First-principles data

| formula | symmetry | case | functional | remark | electron affinity [eV] | expt. |
|---|---|---|---|---|---|---|
| ordered Sn0.5Ge0.5Te | Cm, #8 | (010) slab, 6.4 Å thick layer | HSE06 | - | 4.1 | - |
| WMoS3Te | Pm, #6 | two-dimensional (2D) nanosheet, 2-layer-thick film | rev-vdW-DF2 | doubtful | 5.4 | - |
| lead(II) sulfite (PbSO3) | Pnma, #62 | (001) slab, 10.2 Å thick layer | LDA | - | 3.0 | - |
| ordered In0.5Ga0.5As | P3m1, #156 | (11-20) slab, 4.1 Å thick layer | PBEsol | - | 3.7 | - |
| yttrium niobate (YNbO4) | P2/c, #13 | (001) slab, 5.3 Å thick layer | PBEsol | - | 3.2 | - |
| GaAlO3 | R-3 | (0001) surface, 13.4 Å film | PBE | - | 2.9 | - |
| ferroelectric LN | R3c, #161 | (11-20) slab, 10.3 Å thick layer | PBE | - | 3.8 | LiNbO3 (R3c): electron affinity 1.5 eV |
| La4S5O | Cm, #8 | (010) slab, 8.6 Å thick layer | PBE | - | 2.1 | - |
| ordered Mg0.2Zn0.8O | C2/m, #12 | (100) slab, 4.3 Å thick layer | r2SCAN | - | 4.9 | Mg0.2Zn0.8O (P63mc): electron affinity 3.7 eV (film, UPS and UV-vis Tauc gap) |
| Mo3Te4Se2 | - | sheet | PBE0@PBE | - | 3.1 | - |
| zinc(II) oxide (ZnO) | F-43m, #216 | (110) slab, 9.7 Å thick layer | PBEsol | - | 4.9 | ZnO (wurtzite, P63mc): electron affinity 4.57 eV (298 K) |
| zinc-blende aluminum arsenide | - | (110) slab, 6.1 Å thick layer | rSCAN | - | 5.0 | AlAs (F-43m): electron affinity 3.5 eV (300 K) |
| cadmium(II) oxide (CdO) | F-43m, #216 | (110) slab, 3.6 Å thick layer | PBE+D3(BJ) | - | 4.6 | - |
| c-silicon | - | (111) slab, 9.4-Å-thick slab passivated with hydrogen | LDA | - | 3.9 | - |
| W2MoS3Se3 | Cm, #8 | two-dimensional (2D) nanosheet, 2-layer-thick film | HSE06@PBE | doubtful | 3.8 | - |
| ordered MgS0.5Se0.5 | P3m1, #156 | (11-20) slab, 8.3 Å thick layer | PBE | - | 3.3 | - |
| beta-gallium(II) selenide | P63/mmc, #194 | two-dimensional (2D) nanosheet, layer count 1 | PBE+D3(BJ) | - | 3.8 | GaSe (phase not stated): electron affinity 3.35 eV |
| WMoSe2Te2 | Pm, #6 | two-dimensional (2D) nanosheet, layer count 1 | HSE06 | - | 3.4 | - |
| InGaAsSb | P3m1 | (11-20) surface, 8.7 Å film | LDA | - | 4.3 | - |
| ordered SnS0.5Se0.5 | R-3m, #166 | (11-20) slab, 4.1 Å thick layer | PBEsol | - | 3.6 | - |
| ordered GaSe0.25S0.75 | Cm, #8 | two-dimensional (2D) nanosheet, 2-layer-thick film | HSE03 | doubtful | 3.6 | - |
| magnesium germanide (Mg2Ge) | - | (111)-oriented film, t ≈ 11 Å, outermost Mg atoms replaced with Ca | rSCAN | - | 2.1 | - |
| ordered Ga0.5Al0.5N | - | (11-20)-oriented film, t ≈ 8 Å, outermost Ga atoms replaced with In | HSE06@PBE | - | 3.7 | - |
| Cs2Ga2Br3Cl3 | Fmm2, #42 | (110) slab, 15.0 Å thick layer | PBEsol | - | 4.5 | - |
| ordered Sn0.25Si0.75C | P3m1, #156 | (11-20) slab, 8.1 Å thick layer | HSE06 | - | 4.5 | - |
| W2Mo2Se7Te | Pm, #6 | two-dimensional (2D) nanosheet, layer count 1 | PBE+D3(BJ) | doubtful | 3.8 | - |
| CuPt-ordered InGaP2 | R3m | (11-20) surface, 8.0 Å film | PBEsol+D3(BJ) | - | 4.1 | - |
| NaLi2H3 | P-3m1, #164 | (10-10) slab, 13.1 Å thick layer | MS2 | - | 1.1 | - |
| ordered Sc2Se0.5S2.5 | - | neutral S monovacancy (site 1 of 5) in a sheet, 30-atom host supercell | HSE06 | doubtful | 4.9 | - |
| ordered HfS0.5Se1.5 | P-3m1, #164 | two-dimensional (2D) nanosheet, 2-layer-thick film | r2SCAN+D3(BJ) | - | 5.1 | - |
| Sc2InN3 | P-3m1 | (10-10) surface, 8.4 Å film | RPBE | - | 2.9 | - |
| AlBNP | Cm, #8 | (010) slab, 6.1 Å thick layer | PBEsol | - | 3.8 | - |